TiP-type ZrAs (space group P63/mmc), at 2.5 GPa / DFT-r2SCAN / phonon contribution to the basal-plane electrical resistivity at 300 K 29.65 μΩ cm / 300 K lattice-scattering resistivity along c 48.37 μΩ cm / electron-phonon coupling strength λ 0.237 / electron mean free path λ (300 K) 8.295 nm; vs expt.: ZrAs (P63/mmc) at ambient pressure: resistivity 393 μΩ cm (powder, 300 K, four-lead)
D022 TaPd3 (space group I4/mmm) / DFT-PBEsol / phonon contribution to the basal-plane electrical resistivity at 300 K 8.872 μΩ cm / 300 K lattice-scattering resistivity along c 11.88 μΩ cm / electron-phonon coupling strength λ 0.170 / electron mean free path λ (300 K) 16.27 nm
ZnTiPt6 (space group P4/mmm) / DFT-r2SCAN / phonon contribution to the basal-plane electrical resistivity at 300 K 19.00 μΩ cm / 300 K lattice-scattering resistivity along c 21.50 μΩ cm / electron-phonon coupling strength λ 0.341 / electron mean free path λ (300 K) 6.638 nm
PdAg (space group #129), m/n superlattice, m = 4, n = 4 / DFT-r2SCAN / phonon contribution to the basal-plane electrical resistivity at 300 K 10.18 μΩ cm / 300 K lattice-scattering resistivity along c 16.62 μΩ cm / electron-phonon coupling strength λ 0.509 / electron mean free path λ (300 K) 15.09 nm
Ta$_3$TiN$_4$ (space group #187), with the lattice vectors of TiMo$_3$N$_4$ / DFT-r2SCAN / phonon contribution to the basal-plane electrical resistivity at 300 K 26.17 μΩ cm / 300 K lattice-scattering resistivity along c 261.5 μΩ cm / electron-phonon coupling strength λ 0.511 / electron mean free path λ (300 K) 5.100 nm
MgSr$_2$Ba (space group #123) / DFT-r2SCAN / phonon contribution to the basal-plane electrical resistivity at 300 K 51.95 μΩ cm / 300 K lattice-scattering resistivity along c 44.82 μΩ cm / electron-phonon coupling strength λ 0.378 / electron mean free path λ (300 K) 6.055 nm
ZnRhSr (space group #187) / DFT-r2SCAN / phonon contribution to the basal-plane electrical resistivity at 300 K 6.229 μΩ cm / 300 K lattice-scattering resistivity along c 24.81 μΩ cm / electron-phonon coupling strength λ 0.160 / electron mean free path λ (300 K) 20.81 nm
Ru$_2$PtTi (space group #123), with the lattice vectors of TiPtNi$_2$ / DFT-r2SCAN / phonon contribution to the basal-plane electrical resistivity at 300 K 10.82 μΩ cm / 300 K lattice-scattering resistivity along c 12.22 μΩ cm / electron-phonon coupling strength λ 0.562 / electron mean free path λ (300 K) 6.097 nm